Formula, Space group, Case, experimental value, Functional, Remark, Result
MgLaPt2Al2, P-3m1, -, -, PBEsol, -, volume 19 Å³/atom
tetragonal InBi, P4/nmm, +1.6% biaxial strain parallel to (110), -, PBEsol, doubtful: it relaxed to a cell whose proportions differ from the given one's by over 8%, "density of states within about 0.2 eV of the Fermi level 0.266 states/eV per atom; mean Fermi velocity 6.438 10⁵ m/s; energy relative to the unstrained cell 3.130 meV/atom; mean in-plane stress, positive in tension 0.997 GPa"
ruthenocene (C10H10Ru), -, applied [100]–[001] shear of +3%, -, LAK, -, computed band gap 4.0 eV
GaBi3Se2Te4, Imm2, -, -, PBEsol, -, formation energy -0.1 eV/atom
Au2SiSe3, Cmc21, -, -, PBEsol, -, formation energy -0.1 eV/atom
α-Fe, -, uniaxially strained by -1.6% along [111], -, PBEsol+DMFT, -, largest lasting moment of a d shell in the paramagnet 1.606 μB; largest instantaneous moment of a d shell 2.256 μB
monoclinic ZrSnPtTe6, Cm, -, -, MACE-MPA-0 (machine-learned potential), -, lowest optical phonon at the zone centre (negative if imaginary) 24.53 cm⁻¹
cubic Zr4B3C, Pm-3m, -, -, PBEsol, -, Poisson's ratio (Hill average) 0.255; longitudinal speed of sound in a polycrystal 7.324 km/s; transverse speed of sound in a polycrystal 4.201 km/s; elastic Debye temperature 577.7 K
monoclinic C10O10Mn2, C2/c, -, -, r2SCAN+rVV10, -, mean distance from the Mn site to its 5 nearest neighbours 1.826 Å
tetragonal MnPt7Si2, I4/mmm, -, -, SOGGA, -, net magnetic moment 0.4 μB/atom
monoclinic Mg4MnCd3S4Te4, Cm, uniaxially strained by +4.5% along [010], -, TPSSh, -, computed band gap 2.1 eV
monoclinic Ca2NiN2, C2/m, uniaxially strained by +1% along [010], -, vdW-DF3-opt1, -, density of states within about 0.2 eV of the Fermi level 0.362 states/eV per atom
cubic PtTi, P2_13, -, -, PBEsol+DMFT, -, largest lasting moment of a d shell in the paramagnet 0.226 μB; largest instantaneous moment of a d shell 1.602 μB; mass enhancement of the quasiparticles 1.200
rhombohedral Ni2Te3, R-3m, P = 4.5 GPa, -, PBEsol+DMFT, "doubtful: the run may have ended in a false, metastable or unconverged electronic or spin state", mass enhancement of the quasiparticles 1.050
tetragonal Li2MgSnS4, I-4, -, -, MACE-MPA-0 (machine-learned potential), -, bulk modulus 34 GPa
rhombohedral HfTa3Nb3C7, R3m, P = 5 GPa, -, SevenNet-0 (machine-learned potential), -, volume 11 Å³/atom
Sr2IrO4, P4/mmm, -, Sr2IrO4 (I41/acd): volume 13.89 Å³/atom (diffraction), r2SCAN, -, volume 16 Å³/atom
monoclinic C20H14N2S6, P2_1/c, -, -, DD-RSH-CAM, -, computed smallest direct gap 2.548 eV
WAsS5, C2/c, -, -, MACE-MPA-0 (machine-learned potential), -, bulk modulus 29 GPa
trigonal ZrMo2O8, P-3m1, P = 3 GPa, -, rev-vdW-DF2, -, hole mass (harmonic mean over directions) 2.297 m_e
PbTe, P63/mmc, -, "PbTe (Fm-3m): highest zone-centre phonon 31.69 cm⁻¹ (300 K, zone-centre TO phonon)", PBEsol, without LO-TO splitting, highest zone-center phonon frequency 106 cm-1
monoclinic Li2CuSbS4, Pc, -, -, r2SCAN, -, shortest distance from S to its first shell of neighbours 2.282 Å; longest distance from S to its first shell of neighbours 2.482 Å
monoclinic AgCrP2S6, P2/c, "uniaxial [001] strain of +2.4%, laterally clamped", "unstrained AgCrP2S6 (P2/c): optical gap 1.32 eV (300 K, absorption onset from transmission and reflection)", HSE06, "not the ground state; doubtful: the step to a band edge, which was taken from another method's bands, may not hold here", computed band gap 2.0 eV
tetragonal HfTiGe, P4/nmm, -, -, PET-MAD-S 1.6 (machine-learned potential), -, formation energy -0.7 eV/atom
tetragonal V5RhSi2, P-4m2, -, -, RPA@r2SCAN, -, formation energy -0.5 eV/atom
rhombohedral Fe2OsB3, R32, -, -, PBEsol, -, lowest optical phonon at the zone centre (negative if imaginary) 263.3 cm⁻¹
monoclinic Hf3P4, C2/m, -, -, PET-MAD-S 1.6 (machine-learned potential), without LO-TO splitting, highest zone-center phonon frequency 404 cm-1
NiAu2In3, P3m1, -, -, SevenNet-l3i5 (machine-learned potential), -, formation energy 0.0 eV/atom
Ge7Si5, Pm, -, -, r2SCAN, -, lattice constant a 5.560 Å; lattice constant b 3.940 Å; lattice constant c 11.83 Å; density 4.158 g/cm³; mean distance to the nearest neighbour 2.390 Å; β of the conventional cell 90.00 °
orthorhombic Hf2ZrGeO8, Cmmm, -, -, r2SCAN, -, formation energy -3.3 eV/atom
orthorhombic Co3Pt2PdNi6, Pmm2, -, -, EAM (force field), -, lowest optical phonon at the zone centre (negative if imaginary) 72.46 cm⁻¹
LiHg2InSe2S2, P-4, -, -, PBEsol, -, hole mass (harmonic mean over directions) 0.254 m_e